In the lab, unstrained ScMn6Ge6 (P6/mmm) shows an ordered moment of 1.94 μB (for Mn, 300 K, neutron powder diffraction). When ScMn6Ge6 [P6/mmm] (+1% uniaxial strain along [1-100]) is calculated with DFT-PBE, the density of states within about 0.4 eV of the Fermi level is 0.531 states/eV per atom, the spin polarisation near the Fermi level is 5.47 %, the largest spin moment on one atom is 2.060 μB, the energy relative to the unstrained cell is 1.077 meV/atom and the uniaxial stress, positive in tension is 2.410 GPa.